Calculated properties

orthorhombic BiAg$_3$Se$_4$ in Amm2, orthorhombic
functional: SOGGA
mean density of states in a window of roughly ±0.4 eV centred on E$_F$: 0.559 states/eV per atom

monoclinic SbSe$_2$ in C2/m, monoclinic, +3% biaxial strain in the (001) plane, other dimensions held
functional: PET-OMat-S+D3(BJ) (machine-learned potential)
E(ε) − E(0): 9.490 meV/atom
direction-averaged in-plane stress σ$_{ip}$ (positive for tension): 1.705 GPa

monoclinic MoSnSe$_3$Te in Pm, monoclinic
functional: rev-vdW-DF2
mean density of states in a window of roughly ±0.2 eV centred on E$_F$: 0.550 states/eV per atom

thiourea (CH4N2S) in Pnma, at 4 GPa
functional: HSE06+D3
computed E$_g$ (direct): 4.298 eV

orthorhombic Ga$_2$Te$_3$ (gallium(III) telluride) in Fddd, orthorhombic, on the lattice of Sc2Te3
functional: DFT (PBEsol)
mean density of states in a window of roughly ±0.4 eV centred on E$_F$: 0.438 states/eV per atom

SnC2N2S2 in P-1
functional: rev-vdW-DF2
cell volume per atom: 19.5 Å3/atom
measured: volume = 19.85 Å³/atom (diffraction)

Ti2MoWAg6Al6 in Fmmm, -2.4% uniaxial strain along [010]
functional: EAM (force field)
E(ε) − E(0): 1.338 meV/atom
stress along the uniaxial loading direction (positive for tension): -1.018 GPa

MnMoCo6Ga4 in I4/mmm
functional: PBEsol+DMFT
long-time d-shell moment in the paramagnet (maximum over sites): 3.305 Bohr magnetons
largest instantaneous d-electron local moment: 3.521 Bohr magnetons